First-principles data

crystal; space group; functional; remark; volume [Å³/atom]; measured
ScAgP2Se6; No. 163; r2SCAN+D3(BJ)-ATM; -; 24; -
strontium orthogermanate; No. 139; DFT-HSE06; -; 13; -
Pt3Pd2Zn4; P-3m1; PET-OMat-S (machine-learned potential); -; 15; -
Ni7Cu2; No. 189; MACE-MPA-0 (machine-learned potential); -; 11; -
VCoSi; Pnma; DFT-r2SCAN; -; 12; volume = 12.23 Å³/atom (293 K, diffraction)
layered antiperovskite Na4OI2; -; DFT-r2SCAN; -; 25; volume = 25.03 Å³/atom (diffraction)
LaZn4; No. 63; PET-OMat-S (machine-learned potential); -; 20; volume = 20.01 Å³/atom (296 K, diffraction)
AlVO4; Cmcm; LDA+U; -; 10; -
Mg4ZnSSe4; No. 1; SevenNet-l3i5 (machine-learned potential); -; 26; -
La2YLuO4Te2; No. 38; B3PW91; -; 21; -
Pt2InGa3; No. 224; DFT-PBEsol; -; 18; -
Ba2MoO4; No. 139; DFT-PBEsol; -; 15; -
In2TeS; No. 8; r2SCAN+D3(BJ); -; 31; -
IrPtB4; No. 25; PET-OMAD-S (machine-learned potential); -; 10; -
KCaAs; No. 129; DFT-PBEsol; -; 32; -
Sc4Pd2AgIn; No. 166; DFT-r2SCAN; -; 19; -
Al2Ga2PSb3; No. 38; DFT (LDA); -; 26; -
NbV3O8; C2/m; DFT-PBEsol; doubtful; 12; -
Ge3Si2C; I-4m2; DFT (LDA); -; 17; -
MoOI3Cl; No. 8; r2SCAN+rVV10; -; 29; -
Mg2SnSiAs4; No. 82; HSE12; -; 25; -
Mg2Sc3Hf; P4/mmm; vdW-DF-C09; -; 23; -
NaRaAgAs2; No. 22; DFT-PBEsol; -; 25; -
BaCaZnP2; Cmc21; DFT-HSE06; -; 25; -